Compound & Space group & Case & Functional & Remark & Result & measured \\
\hline
orthorhombic Ge1 O4 Si1 & Imm2 & pressurized to 7.5 GPa & PBE & - & average volume per atom 16 Å³ per atom & - \\
marcasite-type cobalt diantimonide & - & -2% (010) biaxial strain & MACE-MPA-0 (machine-learned potential) & - & strain energy 9.617 meV atom⁻¹; mean in-plane stress σ$_{∥}$ (positive = tensile) -3.793 GPa & - \\
Zn2SiO4 & I-42d & +1.5% biaxial strain in the (001) plane & mBJ & doubtful & hole eff. mass (directional harmonic avg.) 3.229 m_0 & - \\
hexagonal Ge1 Si1 & P$\bar{6}$m2 & -1.6% (0001) biaxial strain & r2SCAN & - & lowest optical-branch frequency at the BZ center (negative for an imaginary mode) 76.92 cm⁻¹ & - \\
o-hafnium dioxide & Pca2$_{1}$ & - & PBE & - & average volume per atom 11 Å³ per atom & HfO2 (P21/c): volume = 11.53 Å³/atom (diffraction) \\
trigonal Ba1 Ca1 Mg1 O8 Si2 Sr1 & P3m1 & under uniaxial strain of +3% in the [0001] direction, other dimensions fixed & PET-OMAD-S (machine-learned potential) & - & strain energy 7.876 meV atom⁻¹; uniaxial stress (tension positive) 6.256 GPa & - \\
tetragonal In$_{3}$Ga$_{2}$P$_{5}$ (indium gallium phosphide) & I$\bar{4}$m2 & ε_[100] = +1.2%, uniaxial & GFN1-xTB (tight binding) & - & average volume per atom 25 Å³ per atom & - \\
TlTaO4 & Cmc21 & +1.6% biaxial strain in the (001) plane & PBEsol & - & computed smallest direct gap 0.811 eV & - \\
ZnSe & P63mc & - & Stillinger-Weber (force field) & - & average volume per atom 23 Å³ per atom & ZnSe (F-43m): volume = 22.76 Å³/atom (diffraction) \\
tetragonal Na-Hg compound Na$_{2}$Hg & I4/mcm & - & MACE-MPA-0 (machine-learned potential) & - & lowest optical-branch frequency at the BZ center (negative for an imaginary mode) 33.53 cm⁻¹ & - \\
B2 nickel titanium & - & - & EAM (force field) & - & Hill shear modulus 42.92 GPa; polycrystalline Young's modulus (Hill) 116.0 GPa; c$_{11}$ 145.8 GPa; c$_{12}$ 121.5 GPa; c$_{44}$ 92.58 GPa & Young's modulus = 83 GPa (austenite, approximate value), C11 = 180 GPa (B2), C12 = 150 GPa (B2), C44 = 40 GPa (B2); TiNi (phase not stated): shear modulus = 27 GPa (parent (austenite) phase) \\
orthorhombic Ga2 Se1 Te3 Tl2 & Pma2 & - & PET-OMAD-S (machine-learned potential) & - & average volume per atom 29 Å³ per atom & - \\
calcite-type magnesium carbonate & - & - & rSCAN & - & average volume per atom 9 Å³ per atom & volume = 9.32 Å³/atom (diffraction) \\
Y6InAlN8 & C2/m & +0.75% uniaxial strain along [100] & PET-OMAD-S (machine-learned potential) & - & lowest optical-branch frequency at the BZ center (negative for an imaginary mode) -66.93 cm⁻¹ & - \\
alpha-cristobalite GeO2 & P41212 & +1.2% biaxial strain in the (001) plane & PET-OMat-S (machine-learned potential) & - & lowest optical-branch frequency at the BZ center (negative for an imaginary mode) 51.08 cm⁻¹ & - \\
trigonal Cd1 Hg1 S1 Se1 & P3m1 & ε_[0001] = +0.8%, uniaxial & PBEsol & without LO-TO splitting & highest Γ-point phonon frequency 254 cm⁻¹ & - \\
PbO & - & sheet, on the lattice of SnO & LDA & doubtful: it relaxed to a cell whose proportions differ from the given one's by over 8%; without LO-TO splitting & highest Γ-point phonon frequency 529 cm⁻¹ & - \\
trigonal YLuO$_{3}$ (yttrium lutetium oxide) & P3m1 & -1.5% (0001) biaxial strain & PBE & - & out-of-plane strain normal to (0001) 1.635 % & - \\
orthorhombic VIrSi$_{2}$ (vanadium iridium silicide) & Pmc2$_{1}$ & - & r2SCAN & - & d$_{max}$ from Si to its first coordination shell 2.638 Å & - \\
tetragonal Ge4 Sn1 & I$\bar{4}$m2 & - & PBEsol & without LO-TO splitting & highest Γ-point phonon frequency 267 cm⁻¹ & - \\
Ga3AlP3Sb & Pmm2 & - & PBEsol & - & hole eff. mass (directional harmonic avg.) 0.187 m_0 & - \\
1T-HfSe2 & P-3m1 & - & PBE+D3(BJ) & - & lowest optical-branch frequency at the BZ center (negative for an imaginary mode) 97.84 cm⁻¹ & - \\
hexagonal ZrMoTe$_{4}$ (zirconium molybdenum telluride) & P$\bar{6}$m2 & +4.5% (0001) biaxial strain & rev-vdW-DF2 & doubtful & electronic DOS in a window of about ±0.2 eV centered on the Fermi energy 0.322 states/eV per atom & - \\
orthorhombic O6 S1 Sn3 & Cmcm & pressurized to 2 GPa & LDA & doubtful & m$_{e}$* 0.63 m_0 & - \\
tetragonal Ni1 P4 Si3 & I$\bar{4}$2m & ε_[110] = +4.5%, uniaxial & LDA & - & average volume per atom 17 Å³ per atom & unstrained Ni1 P4 Si3 (I-42m): volume = 17.22 Å³/atom (diffraction) \\
monoclinic Y$_{2}$TaNbO$_{8}$ (yttrium tantalum niobium oxide) & C2 & - & PBE & - & length of lattice vector a 7.046 Å; b-axis lattice constant 11.05 Å; cell parameter along the c axis 5.094 Å; density ρ 6.432 g cm⁻³; mean nearest-neighbour (NN) spacing 1.964 Å; angle between the a and c axes of the conventional cell 131.0 deg & - \\
monoclinic As1 Nb1 P1 Ta1 & Pc & +1.6% (010) biaxial strain & MACE-MPA-0 (machine-learned potential) & - & average volume per atom 17 Å³ per atom & - \\
NiAs-type magnesium telluride & - & (10$\bar{1}$0)-plane biaxial strain: +2%, cell clamped out of plane & SevenNet-l3i5+D3(BJ) (machine-learned potential) & - & strain energy 7.135 meV atom⁻¹; mean in-plane stress σ$_{∥}$ (positive = tensile) 2.161 GPa & - \\
monoclinic As3 Ga5 In1 P3 & Pm & ε_[100] = -1.5%, uniaxial & PBEsol & - & hole eff. mass (directional harmonic avg.) 0.139 m_0; strain energy 1.834 meV atom⁻¹; uniaxial stress (tension positive) -1.701 GPa & - \\
rhombohedral MgGeN$_{2}$ (magnesium germanium nitride) & R3m & - & PBE & - & B$_{0}$ 129 GPa & - \\
monoclinic S1 Se1 Zr1 & P2$_{1}$/m & - & LDA & - & computed smallest direct gap 0.696 eV & - \\
trigonal C4 Pb1 Si3 & P3m1 & ε_[11$\bar{2}$0] = +1.5%, uniaxial & PBE & - & length of lattice vector a 3.249 Å; cell parameter along the c axis 10.79 Å; density ρ 5.660 g cm⁻³; mean nearest-neighbour (NN) spacing 1.925 Å; min. Pb–1NN distance 2.153 Å; d$_{max}$ from Pb to its first coordination shell 2.322 Å & - \\